DFT results

CdNaPO4 (space group Pnma, no. 62) | r2SCAN+rVV10 | mean atomic volume: 12.6 Å³/atom; vs observed: CdNaPO4 (Pna21): volume 12.71 Å³/atom (diffraction)
GaAgGeSiAs4 (space group I-4, no. 82) | r2SCAN | bulk modulus B: 70 GPa
Nb4Ba3O12 (space group Im-3m, no. 229) | r2SCAN+rVV10 | ρ_calc: 6.13 g cm⁻³ | energy relative to competing phases: 13 meV/atom | cohesive energy per atom: 6.75 eV atom⁻¹ | total DOS at the Fermi energy: 0.19 per eV per atom
chalcopyrite ZnSnAs2 (space group I-42d), (116) surface | r2SCAN | surface energy per unit area: 0.74 J/m²
HfTiO4 (space group Pca21) | r2SCAN | ρ_calc: 7.42 g cm⁻³ | energy relative to competing phases: 14 meV/atom | cohesive energy per atom: 7.29 eV atom⁻¹; vs observed: HfTiO4 (Pbcn): density 7.21 g/cm³
Mg3Ta3Nb3O11 (space group P3m1), temperature: 300 | Boltzmann equation in the hybrid HSE06 | average lattice thermal conductivity at 300 K (HSE06): 15.9 W m-1 K-1 | lowest directional lattice thermal conductivity at 300 K from the Boltzmann transport equation with HSE06: 12.65 W m-1 K-1 | lattice thermal conductivity anisotropy ratio κ_max/κ_min at 300 K (BTE, HSE06): 1.38 | mean relative phonon linewidth at 300 K (BTE, HSE06): 0.86 % | ratio of coherences' conductivity κC to total lattice thermal conductivity at 300 K (Boltzmann equation, HSE06): 1.60 %
L-SbOF | HSE06 | computed direct gap Eg^dir: 4.58 eV | computed Eg^SOC: 4.24 eV
Ge2ON2 (space group Cmc21, no. 36), temperature: 300 | Boltzmann equation in PET-MAD, on a structure that the potential relaxed and DFT didn't | mean lattice thermal conductivity κL at 300 K (BTE, machine learning potential): 40.01 W m-1 K-1 | maximum directional lattice thermal conductivity κ_lat at T = 300 K (BTE with MLIP force constants): 44.23 W m-1 K-1 | LTC in the most thermally resistive direction at 300 K from the phonon Boltzmann equation with MLIP force constants: 32.13 W m-1 K-1 | κph anisotropy ratio (max/min, 300 K, MLFF + BTE): 1.38 | isotropic average of κl at 300 K in the absence of isotopic disorder (MLFF-based Boltzmann transport calculation): 42.23 W m-1 K-1 | average phonon linewidth-to-frequency ratio at 300 K from the Boltzmann transport equation with a machine-learned interatomic potential: 0.70 %
Au3PtSc4 (space group Im-3m, no. 229) | revTPSS | mean atomic volume: 18.6 Å³/atom
Bi2O5Te (space group Cmce, no. 64) | r2SCAN+rVV10 | formation energy: -1.31 eV atom⁻¹
NdSbSe (space group Pnma, no. 62) | HSE06 (remark: 4f levels left out) | computed direct gap Eg^dir: 0.86 eV | computed Eg^SOC: 0.39 eV
CsSn2As3 (space group P-4m2) | HSE06 | total magnetic moment per atom: 0.00 μB per atom